{"formula": "ordered W0.5Mo0.5Se2", "sg": "P-3m1", "case": "Br(Se) center (site 1 of 4), substituted fraction x = 1/24", "xc": "PBE+D3(BJ)", "remark": "doubtful", "theoretical max. energy gap near EF [eV]": 0.405, "experiment": "W0.5Mo0.5Se2 (monolayer, P63/mmc): optical gap 1.65 eV (monolayer, 12 K, photoluminescence)"}
{"formula": "CuFeMn2O6", "sg": "R3", "xc": "WC", "maximum site-projected spin moment [μ_B]": 3.697}
{"formula": "Au3Cd", "sg": "Pm-3m", "xc": "PBE", "a-axis lattice constant [Å]": 4.204, "crystal density [g/cm³]": 15.72, "average nearest-neighbor distance [Å]": 2.973, "smallest interatomic separation [Å]": 2.973}
{"formula": "Li5Al4", "sg": "P-3m1", "xc": "PBE+D3(BJ)", "remark": "doubtful: it includes the strain energy of another functional's geometry", "heat of formation [eV per atom]": -0.21}
{"formula": "Zn3S2Se", "sg": "P2_1", "case": "V(S)× center (site 2 of 2), 24-atom simulation cell", "xc": "HSE06@PBE", "theoretical max. energy gap near EF [eV]": 2.502, "theoretical E_gap (HOMO-LUMO) [eV]": 2.502}
{"formula": "ordered In0.25Al0.75As0.75P0.25", "sg": "Cm", "xc": "r2SCAN", "average volume per atom [Å3/atom]": 23.5}
{"formula": "W3Zr2Si4", "sg": "C2/m", "xc": "PBE", "density of states within about 0.4 eV of the Fermi energy [states/eV per atom]": 0.528}
{"formula": "ordered In0.6Al0.4As0.4Sb0.6", "sg": "Imm2", "case": "In(Al)× center (next to 2 As and 2 Sb), 30-atom simulation cell", "xc": "r2SCAN", "remark": "doubtful", "theoretical E_gap (HOMO-LUMO) [eV]": 0.286}